At the DFT-PBEsol level, the neutral hydrogen interstitial in ordered Hf₄.₅Ti₀.₅In (P4/mmm) (24-atom cell) shows an electronic DOS in a window of about ±0.4 eV centered on the Fermi energy of 1.005 states/eV per atom. According to r²SCAN+D3(BJ), a sheet of LiCN4H2O (P-1) (1 layer) has an electron affinity of 1.36 eV. At the r²SCAN+rVV10 level, Y₆CuBi₂ (P31m) shows an electronic DOS in a window of about ±0.4 eV centered on the Fermi energy of 0.694 states/eV per atom, a DOS spin polarization near EF of 6.73 % and a largest atomic spin magnetic moment of 0.540 μB. At the DFT (r2SCAN) level, Ag₂HgSiSe₃Te (Cm) shows an average volume per atom of 27.1 A^3/atom. At the HSE12s level, gold-site silver in Ba₅Au₂Ga (Fmmm) (1 in 8) shows an electronic DOS in a window of about ±0.4 eV centered on the Fermi energy of 0.885 states/eV per atom. At the BLYP level, K₂N₂F(010) surface (C2/m) (7.6 Å film) shows a theoretical bandgap of 0.00 eV. At the HISS+SOC level, Cd2HgZnS4 (Pmm2) shows a theoretical widest gap in the density of states around EF of 2.158 eV and a theoretical ε(lowest unoccupied) − ε(highest occupied) of 2.158 eV. At the hybrid DFT (HSE06) level, Sr₂Cu₃Ga₄Ge (P4̄m2) shows an electronic DOS in a window of about ±0.4 eV centered on the Fermi energy of 0.332 states/eV per atom. At the hybrid DFT (HSE06) level, Co₂PtAl₃(101) surface (P4/mmm) (10.7 Å film) shows a theoretical bandgap of 0.00 eV. In experiments on bulk PbSe (cubic, Fm-3m), the band gap is 0.28 eV. At the hybrid DFT (HSE06) level, the (11-20) surface of PbSe (P63/mmc) (8.4 Å film) shows a theoretical bandgap of 1.25 eV. According to DFT (LDA), tungsten-site rhenium in WTi₃C₄ (I4/mmm) (1 in 4) (remark: doubtful: it includes the strain energy of another functional's geometry) has a ΔE_sub of 0.95 eV. According to DFT-PBEsol, Ag₂HgSiS₃Se(010) surface (Cm) (7.9 Å film) has a surface energy per unit area of 0.32 J/m^2. According to hybrid DFT (HSE06), a neutral Pt-on-Y antisite in YPt2Zn (P4/mmm) (32-atom cell) has an electronic DOS in a window of about ±0.4 eV centered on the Fermi energy of 0.234 states/eV per atom. At the rMS-RPBEl level, arsenic-site silicon (site 2 of 4) in Mn₄As₆S₃ (R3m) (1 in 12) (remark: doubtful: it includes the strain energy of another functional's geometry) shows a ΔE_sub of 0.33 eV. At the DFT (LDA) level, Cd₅ZnS₃Se₃ (R3) shows a theoretical widest gap in the density of states around EF of 0.487 eV and a theoretical ε(lowest unoccupied) − ε(highest occupied) of 0.487 eV. At the DFT (r2SCAN) level, ScAgZnAl (F4̄3m) shows an electronic DOS in a window of about ±0.4 eV centered on the Fermi energy of 0.297 states/eV per atom. At the DFT (LDA) level, Cu₄ZnAl(010) surface (C2/m) (7.0 Å film) shows an E_vac − EF of 4.43 eV. When undoped In0.8Ga0.2P (alloy, F-43m) is measured, the band gap is 1.54 eV (single crystal, 300 K, direct, absorption). At the hybrid DFT (HSE06) level, indium-site aluminum in ordered In₀.₈Ga₀.₂P (I4̄) (6.25% Al) shows a theoretical widest gap in the density of states around EF of 1.700 eV and a theoretical ε(lowest unoccupied) − ε(highest occupied) of 1.700 eV. According to PET-MAD-S 1.6 (machine-learned potential), a neutral silver-site vacancy (site 2 of 3) in CaAg₆Al₆ (C2/m) (26-atom cell, from the pure elements) has a formation enthalpy of 0.99 eV. At the vdW-DF3-opt2 level, the (001) surface of La2NiAu2 (C2/m) (10.5 Å film) shows an electronic DOS in a window of about ±0.2 eV centered on the Fermi energy of 0.872 states/eV per atom. According to DFT-PBEsol, neutral nickel on the aluminum site in Zr₂Ir₂NiCuAl₂ (P4̄m2) (32-atom cell, from the pure elements) has a formation enthalpy of 1.65 eV. At the hybrid DFT (HSE06) level, zinc-site boron in ordered Cd₀.₂₅Hg₀.₅Zn₀.₂₅S (I4̄2m) (1 in 4) shows a theoretical widest gap in the density of states around EF of 1.228 eV and a theoretical ε(lowest unoccupied) − ε(highest occupied) of 0.000 eV. According to HISS, the (010) surface of RuIrCo3 (Imm2) (3.5 Å film) (remark: doubtful: it includes the strain energy of another functional's geometry) has a surface energy per unit area of 1.60 J/m^2. At the DFT (r2SCAN) level, Cu2AlGaO4 (Imm2) shows an electron band mass of 0.57 m0. According to DFT-PBEsol, Al₇BSb₈ (Imm2) (remark: doubtful: the gap is so narrow that the bands may be inverted) has an electron band mass of 0.21 m0. According to BEEF-vdW, ordered Hf₀.₅Zr₁.₅TaN₃ (Cm) has an electronic DOS in a window of about ±0.4 eV centered on the Fermi energy of 0.347 states/eV per atom. At the r²SCAN+D3(BJ) level, V substituting for Hf (site 4 of 4) in Hf2S3Se (P3m1) (1 in 12) shows a lattice constant a of 3.634 Å, a c-axis length of 23.82 Å, an average distance from the impurity site to the 6 nearest atoms of 2.505 Å and a change in average atomic volume of -1.547 %. According to hybrid DFT (HSE06), a neutral C vacancy (site 2 of 2) in Zr8In2C3N3 (P-3m1) (48-atom cell) has an electronic DOS in a window of about ±0.4 eV centered on the Fermi energy of 0.262 states/eV per atom. According to DFT-PBEsol, cobalt-site nickel (site 4 of 4) in RhCo₃ (R3̄m) (16.7% Ni) has an electronic DOS in a window of about ±0.4 eV centered on the Fermi energy of 1.302 states/eV per atom, a DOS spin polarization near EF of -36.90 %, a total magnetization of the cell of 9.944 μB and a largest atomic spin magnetic moment of 1.778 μB. According to hybrid DFT (HSE06), a (001) film of MnAl2Ge (about 8 Å thick (on the ordered crystal's own axes), with In for the outermost Al) has an electronic DOS in a window of about ±0.2 eV centered on the Fermi energy of 0.298 states/eV per atom, a DOS spin polarization near EF of -20.97 % and a largest atomic spin magnetic moment of 3.555 μB. Experiment gives V2O5 (orthorhombic alpha-V2O5, Pmmn) an optical gap of 2.47 eV (powder, UV-Vis absorption). At the evGW@r²SCAN level, B-V2O5 (C2/c) shows a theoretical widest gap in the density of states around EF of 3.098 eV and a theoretical ε(lowest unoccupied) − ε(highest occupied) of 3.098 eV. According to N12, ordered Cd₀.₇₅Hg₀.₂₅S₀.₅Se₀.₅ (R3m) (remark: doubtful: it includes the strain energy of another functional's geometry) has a ΔHf of -0.42 eV/atom.